1. Ru3Pt (No. 221): GGA-PBEsol bulk modulus 335 GPa
2. TaAgAl2 (No. 123): PET-OMat-S (machine-learned potential) bulk modulus 118 GPa
3. IrCu8 (No. 139): PET-MAD-S 1.6 (machine-learned potential) bulk modulus 156 GPa
4. Sr3NiO4 (No. 167): GGA-PBEsol bulk modulus 93 GPa
5. In2BP3 (No. 119): PET-OMAD-S (machine-learned potential) bulk modulus 85 GPa
6. ScZrP2 (P4/mmm): BEEF-vdW bulk modulus 117 GPa
7. B2 FeSi: r²SCAN bulk modulus 271 GPa [experiment: bulk modulus 225 GPa (powder, experimental equation of state to 67 GPa)]
8. AgInZrTe3 (No. 11): PET-MAD-S 1.6 (machine-learned potential) bulk modulus 27 GPa
9. NiCu2Al (No. 123): PET-OMAD-S (machine-learned potential) bulk modulus 154 GPa
10. Sc2VPO8 (No. 119): GGA-PBEsol bulk modulus 161 GPa
11. chalcopyrite CuGaSe2 (I-42d), at 2 GPa: PET-OMAD-S (machine-learned potential) bulk modulus 77 GPa [experiment: CuGaSe2 (chalcopyrite, I-42d) at ambient pressure: bulk modulus 71 GPa]
12. SnTiSiGeO7 (No. 1): GGA-PBEsol bulk modulus 108 GPa
13. Sr4BaTe5 (No. 139): MACE-MPA-0 (machine-learned potential) bulk modulus 33 GPa
14. Nb3W2 (No. 139): GGA-PBEsol bulk modulus 233 GPa
15. HfZr7Si4 (No. 38): PET-MAD-S 1.6 (machine-learned potential) bulk modulus 111 GPa
16. Rb2ThPbS4 (No. 10): GGA-PBEsol bulk modulus 40 GPa
17. Hg2Cd4S3Se3 (No. 156): GGA-PBEsol bulk modulus 56 GPa
18. VCrNi10 (C2/m): GGA-PBEsol bulk modulus 235 GPa
19. LaYPdCu (Amm2): GGA-PBEsol bulk modulus 72 GPa
20. MoTi3Si4 (No. 25): GGA-PBEsol bulk modulus 160 GPa
21. RuIr7 (No. 225): BLYP bulk modulus 291 GPa
22. Ta2CoIr3 (No. 166): r²SCAN bulk modulus 309 GPa
23. Ge4S7Te (No. 160): GGA-PBEsol bulk modulus 49 GPa
24. Pd9AlIn2 (No. 71): GGA-PBEsol bulk modulus 178 GPa
25. Nb6NiPt (No. 200): HSE06 bulk modulus 212 GPa
26. Ti2Ru3IrAl2 (No. 119): PET-MAD-S 1.6 (machine-learned potential) bulk modulus 199 GPa
27. Na2SnGeI6 (No. 146): HISS bulk modulus 7 GPa
28. Ir4Bi4TeSe3 (No. 146): HISS bulk modulus 138 GPa
29. LiPtIn2 (No. 225): GGA-PBEsol bulk modulus 99 GPa
30. Na2CdZn3AlGaO8 (No. 1): GGA-PBEsol bulk modulus 109 GPa
31. MoZnB4 (No. 71): GGA-PBEsol bulk modulus 251 GPa
32. V10InGa (No. 12): GGA-PBEsol bulk modulus 179 GPa